Simulation summary

PbCd$_5$S$_2$Se$_4$ (space group Cm, No. 8), -0.75% [010] uniaxial strain
functional: PBEsol
energy relative to the unstrained cell: 0.239 meV/atom
uniaxial stress, positive in tension: -0.293 GPa

TaWS$_2$Se$_2$, freestanding sheet, +1.5% equibiaxial in-plane strain
functional: PW91
remark: doubtful
work function: 5.76 eV

matlockite (PbFCl)
functional: r2SCAN
volume: 20.4 Å³ per atom
experiment: volume 20.32 Å³/atom (diffraction)

HgGeCl$_6$, freestanding sheet
functional: HSE06@PBE
computed band gap: 3.80 eV

Hg$_3$S$_2$Se (space group C2, No. 5)
functional: MACE-MPA-0+D3(BJ) (machine-learned potential)
shear modulus (Hill average): 13.53 GPa
Young's modulus (Hill average): 34.53 GPa
Poisson's ratio (Hill average): 0.276
longitudinal speed of sound in a polycrystal: 2.296 km/s
transverse speed of sound in a polycrystal: 1.277 km/s
elastic Debye temperature: 145.1 K

beta-Y$_2$Si$_2$O$_7$ (space group C2/m, No. 12)
functional: PBE
hole mass (harmonic mean over directions): 2.529 m_e

Fe$_3$Co$_2$Pt$_7$ (space group P$\bar{4}$m2, No. 115)
functional: MACE-MPA-0 (machine-learned potential)
formation energy: -0.19 eV per atom

Ta$_3$Mo$_2$CrN$_6$ (space group C2/m, No. 12), -2.25% equibiaxial strain in (001)
functional: PET-OMat-S (machine-learned potential)
volume: 9.9 Å³ per atom

CaPbAl$_4$Se$_8$ (space group P422, No. 89)
functional: PET-MAD-S 1.6 (machine-learned potential)
elastic constant C44: 21.68 GPa
Poisson's ratio (Hill average): 0.268
longitudinal speed of sound in a polycrystal: 3.778 km/s
transverse speed of sound in a polycrystal: 2.128 km/s
elastic Debye temperature: 238.2 K

W2MoSi6 (space group C222), +2% biaxial strain in the (001) plane
functional: CHGNet 0.3.0 (machine-learned potential)
remark: without LO-TO splitting
highest zone-center phonon: 348 cm⁻¹

Ta$_2$NbWSe$_8$ (space group P2/m, No. 10)
functional: PW91
volume: 22.1 Å³ per atom

InGaSSe (space group P$\bar{6}$m2, No. 187), -3% [0001] uniaxial strain
functional: LDA
computed band gap: 0.35 eV

layered LiNbO$_2$, +0.5% equibiaxial strain in (0001)
functional: HSE06@PBE
computed band gap: 2.34 eV

ScInAlN3 (space group I4mm)
functional: PET-OMat-S (machine-learned potential)
volume: 11.2 Å³ per atom

CsLiPb$_2$Cl$_6$ (space group P4/mmm, No. 123), under an applied pressure of 3 GPa
functional: PBE
volume: 32.8 Å³ per atom

wurtzite AlN (space group P6$_3$mc, No. 186), +3% [11$\bar{2}$0] uniaxial strain
functional: GW (G₀W₀@PBE)
computed smallest direct gap: 5.562 eV
experiment: unstrained AlN (wurtzite, P63mc): band gap 6.2 eV (298 K)

ordered GeS$_{0.75}$Se$_{0.25}$, freestanding sheet, cell parameters taken from Sn$_4$S$_3$Se
functional: rev-vdW-DF2
ionization energy: 5.42 eV

K2FeGaF7 (space group Imma)
functional: PBE+U
magnetic moment: 0.00 μB per atom

CsLiS (space group P6$_3$/mmc, No. 194)
functional: GW (G₀W₀@PBE)
computed smallest direct gap: 3.961 eV

Cs2Ca2Cl5Br (space group Cmmm)
functional: PET-MAD-S 1.6+D3(BJ) (machine-learned potential)
volume: 31.9 Å³ per atom

ordered Si$_{0.5}$Sn$_{0.5}$ (space group P3m1, No. 156)
functional: LDA
density of states within about 0.2 eV of the Fermi level: 0.114 states/eV per atom

Mo$_3$C (space group Cmcm, No. 63), under an applied pressure of 6 GPa
functional: PBE
lattice constant a: 2.970 Å
lattice constant b: 9.241 Å
lattice constant c: 7.395 Å
density: 9.811 g/cm³
mean distance to the nearest neighbour: 2.212 Å
mean distance from the Mo site to its 2 nearest neighbours: 2.219 Å

Zn$_3$S$_2$Se (space group I$\bar{4}$m2, No. 119), -1.5% equibiaxial strain in (001)
functional: WC
hole mass (harmonic mean over directions): 0.308 m_e
energy relative to the unstrained cell: 2.897 meV/atom
mean in-plane stress, positive in tension: -1.390 GPa

WTiV$_2$O$_8$ (space group Pm, No. 6), under +1.8% shear between [010] and [001]
functional: PBE
magnetic moment: 0.27 μB per atom

Pb$_5$C$_3$Ge$_2$ (space group P3m1, No. 156), under an applied pressure of 3 GPa
functional: r2SCAN
change in volume: -6.165 %

MnNiAl2 (space group P4/mmm)
functional: LDA
density of states within about 0.2 eV of the Fermi level: 0.475 states/eV per atom
mean Fermi velocity: 4.227 10⁵ m/s
spin polarisation near the Fermi level: -32.51 %
largest spin moment on one atom: 1.856 μB

RuCu (space group P-6m2)
functional: LDA
density of states within about 0.2 eV of the Fermi level: 1.225 states/eV per atom
mean Fermi velocity: 3.725 10⁵ m/s
Drude plasma energy (mean over directions): 7.345 eV
Drude plasma energy (in the basal plane): 7.985 eV
Drude plasma energy (along c): 5.859 eV
resistivity times mean free path, ρλ (mean over directions): 4.598 10⁻¹⁶ Ω m²

rhombohedral AlF$_3$
functional: PBEsol
volume: 11.0 Å³ per atom
experiment: volume 10.90 Å³/atom (diffraction)

CrTaSe$_4$ (space group Cmmm, No. 65)
functional: PBE
magnetic moment: 0.47 μB per atom

ordered Mg$_{0.625}$Cd$_{0.375}$S (space group P222, No. 16), +1% [100] uniaxial strain
functional: HSE06@PBE
computed band gap: 3.39 eV

Hf2Si2PBr (space group P4mm), on the lattice of Hf2Si2PCl
functional: revPBE
remark: doubtful
density of states within about 0.2 eV of the Fermi level: 0.172 states/eV per atom

Cu2InSb (space group P4/mmm)
functional: PBE
mean Fermi velocity: 9.498 10⁵ m/s